DFT results

- GeO4Sn [Pmmm, orthorhombic], +4.5% uniaxial strain along [100], other dimensions held: DD-r2SCANH computed minimum direct energy gap 2.981 eV
- Pb3S2Se2Zn [R3m, rhombohedral], on the lattice of Pb3CdS2Se2: HISS computed minimum direct energy gap 1.362 eV
- chalcopyrite BCuSe2 [I-42d, tetragonal], +1.5% biaxial strain in the (001) plane, other dimensions held: DFT-HSE06 computed minimum direct energy gap 2.428 eV
- rhombohedral double perovskite Ba2BiO6Ta, +2% biaxial strain in the (10-10) plane: HISS (remark: doubtful: the cells may differ in a second way, such as a distortion that only some of them made, so their differences needn't come from the stated change) computed minimum direct energy gap 4.011 eV; vs experimental value: Ba2BiO6Ta (R-3): band gap 3.2 eV (film, 40 nm, optical absorption)
- Al2GaSb3 [P3m1, trigonal], at 4 GPa: RS-DDH computed minimum direct energy gap 1.258 eV
- Ba2CaMgSe4 [P2/m, monoclinic]: M06-SX computed minimum direct energy gap 2.805 eV
- C2HfSi [P3m1, trigonal], -0.5% uniaxial strain along [0001]: BLYP computed minimum direct energy gap 1.499 eV
- Al3AsP2 [I-4m2, tetragonal], +0.5% biaxial strain in the (110) plane: HSE06@PBE computed minimum direct energy gap 2.574 eV
- C2GeSi [P-4m2, tetragonal], at 5 GPa: DFT-PBEsol computed minimum direct energy gap 1.757 eV
- M'-O4TaY [P2/c, monoclinic], -1% biaxial strain in the (100) plane: CAM-B3LYP computed minimum direct energy gap 9.309 eV; vs experimental value: unstrained O4TaY (C2/c): band gap 5.0 eV (transmittance)
- PS2Sc [Cm, monoclinic]: DFT-r2SCAN computed minimum direct energy gap 1.307 eV
- AlCNSi [P3m1, trigonal], -2.4% biaxial strain in the (0001) plane: DFT-PBEsol computed minimum direct energy gap 4.203 eV
- BaS [R3m]: DD-RSH-CAM computed minimum direct energy gap 4.087 eV; vs experimental value: BaS (NaCl type, Fm-3m): smallest direct gap 3.94 eV (single crystal, 2 K, direct gap at X point)
- GaN2Y [R3m, rhombohedral]: rev-vdW-DF2 computed minimum direct energy gap 1.257 eV
- FO2SbZn [P21/m, monoclinic]: rVV10 computed minimum direct energy gap 2.914 eV
- Ge [P42/mnm]: DFT-PBEsol computed minimum direct energy gap 0.857 eV
- Mg2O4Si [P-3m1, trigonal], +2.4% uniaxial strain along [11-20]: DFT-HSE06 computed minimum direct energy gap 6.593 eV; vs experimental value: unstrained Mg2O4Si (forsterite, Pnma): optical gap 7.5 eV (single crystal, onset of absorption, possibly excitonic, band gap may be higher, optical transmission)
- Sr2AlTaO6 [R-3], on the lattice of Ca2AlTaO6: DD-r2SCANH computed minimum direct energy gap 6.489 eV
- GeS2 [Ibam, orthorhombic]: r2SCAN0 computed minimum direct energy gap 4.107 eV
- TlPS2TeSe [P1]: DFT-PBEsol computed minimum direct energy gap 0.498 eV
- In2Te5 [I4/m, tetragonal], -4.5% biaxial strain in the (001) plane, other dimensions held: optB88-vdW computed minimum direct energy gap 0.778 eV
- MgGeN2 [R3m], +1% uniaxial strain along [0001]: DFT-HSE06 computed minimum direct energy gap 1.500 eV, strain energy 1.074 meV/atom, σ_uniaxial (tensile > 0) 2.986 GPa; vs experimental value: MgGeN2 (Pna21): band gap 4.28 eV (film, optical transmittance)
- Pb3S3Te2Zn2 [R3m, rhombohedral]: HSE03+SOC (remark: doubtful: the cells may differ in a second way, such as a distortion that only some of them made, so their differences needn't come from the stated change) computed minimum direct energy gap 0.550 eV
- MgAu2GeO4 [I-4]: HISS (remark: doubtful) computed minimum direct energy gap 1.281 eV